Simulation summary

- fluorite-type MgF2, at 16 gigapascals: DFT (PBEsol) volume 9 Å³/atom; vs experimental value: MgF2 (P42/mnm) at ambient pressure: volume 10.73 Å³/atom (diffraction)
- BiSb5Se9, atomically thin sheet, uniaxial strain of +2.4% in the sheet plane, transverse to the shortest primitive vector, no Poisson relaxation: DFT (PBEsol) (remark: doubtful) hole mass (harmonic mean over directions) 0.610 m_e
- VO2 (Imma): DFT (PBEsol) calculated band gap 0.0 eV; vs experimental value: VO2 (monoclinic): band gap 0.6 eV (semiconducting phase, approximate value)
- Zn4Se3S (Pm-3m): optB88-vdW Poisson's ratio (Hill average) 0.268, longitudinal speed of sound in a polycrystal 4.746 km/s, transverse speed of sound in a polycrystal 2.672 km/s, elastic Debye temperature 331.7 K
- Ge2Bi2Te5 (Cm), (100) in-plane biaxial strain of +1%: PET-OMat-S (machine-learned potential) energy relative to the unstrained cell 1.522 meV/atom, mean in-plane stress, positive in tension 0.687 GPa
- AuPd3Sn4 (C2/m): PET-OMat-S (machine-learned potential) shear modulus (Hill average) 18.21 GPa, Young's modulus (Hill average) 51.12 GPa, Poisson's ratio (Hill average) 0.404, longitudinal speed of sound in a polycrystal 3.421 km/s, transverse speed of sound in a polycrystal 1.376 km/s, elastic Debye temperature 167.1 K
- FeCoPdNi (Pmmm): revPBE net magnetic moment 1.4 μB/atom; vs experimental value: Fe0.25Co0.25Ni0.25Pd0.25 (alloy, Fm-3m): saturation moment per atom 1.478 μB (magnetization isotherm at 50 K)
- ZrSSe, sheet, -1.5% biaxial strain in its plane: DFT (r2SCAN) (remark: doubtful) ionization energy 6.1 eV
- filled skutterudite EuOs4Sb12, uniaxial strain ε = +2% along [111]: DFT (PBE) largest spin moment on one atom 6.807 μB, energy relative to the unstrained cell 3.094 meV/atom, uniaxial stress, positive in tension 2.058 GPa
- ScAlSi2O7 (C2): DFT (PBE) density 3.373 g/cm³, mean distance to the nearest neighbour 1.706 Å, lattice constant a 6.345 Å, lattice constant b 8.227 Å, lattice constant c 4.634 Å, β of the conventional cell 102.2 °
- LiAg2Bi (Fm-3m): DFT (PBEsol) density 9.102 g/cm³, mean distance to the nearest neighbour 2.946 Å, lattice constant a 6.804 Å, mean distance from the Bi site to its 8 nearest neighbours 2.946 Å
- In2TeSe (R3m), -4.5% biaxial (0001) strain at constant perpendicular cell length: PBE0@PBE calculated band gap 1.8 eV
- β-NiAl, lattice parameters set to RuAl values: WC+SOC density of states within about 0.2 eV of the Fermi level 0.452 states/eV per atom, largest spin moment on one atom 0.000 μB
- Pt2ZnAg (P4/mmm), (001) in-plane biaxial strain of -2%: DFT (PBEsol) strain normal to the (001) plane 2.859 %
- Mg2MnP2O8 (P21/c): PBE+U volume 13 Å³/atom; vs experimental value: volume 12.46 Å³/atom (diffraction)
- LaCoO2Te (Pmm2): DFT (r2SCAN) spin polarisation near the Fermi level -50.26 %, largest spin moment on one atom 2.326 μB
- MnCuCd2 (P4/mmm), +2.4% biaxial (001) strain at constant perpendicular cell length: DFT (PBEsol) density of states within about 0.2 eV of the Fermi level 0.619 states/eV per atom, spin polarisation near the Fermi level -51.45 %, largest spin moment on one atom 3.894 μB
- NbCrCSi (Pmm2): DFT (LDA) formation energy -0.1 eV/atom
- RuRhCo2 (P3m1): rSCAN density of states within about 0.2 eV of the Fermi level 0.996 states/eV per atom, mean Fermi velocity 3.633 10⁵ m/s, spin polarisation near the Fermi level -19.08 %, largest spin moment on one atom 1.924 μB
- Ir2Pd2GeSi (P3m1), +1.5% biaxial (10-10) strain at constant perpendicular cell length: DFT (PBE) mean distance to the nearest neighbour 2.489 Å, shortest distance from Ge to its first shell of neighbours 2.486 Å, longest distance from Ge to its first shell of neighbours 2.584 Å
- Rb3K3Au2O2 (P-4m2), uniaxial strain ε = -1.2% along [110]: DFT (PBE) volume 33 Å³/atom
- δ′-NbN: DFT (PBEsol) lattice constant a 2.957 Å, lattice constant c 5.506 Å, density 8.515 g/cm³, mean distance to the nearest neighbour 2.193 Å; vs experimental value: a = 2.968, c = 5.535 Å (δ (NbN II), hexagonal, X-ray powder diffraction); NbN (hexagonal): density 8.43 g/cm³
- Al6MoO12 (R-3), +3.38% shear, axes [11-20] and [1-100]: PET-MAD-S 1.6 (machine-learned potential) energy relative to the unstrained cell 4.162 meV/atom, shear stress 4.371 GPa
- LiNbO2 (P-3m1): DFT (PBEsol) density 5.245 g/cm³, mean distance to the nearest neighbour 2.037 Å, lattice constant a 2.913 Å, lattice constant c 22.73 Å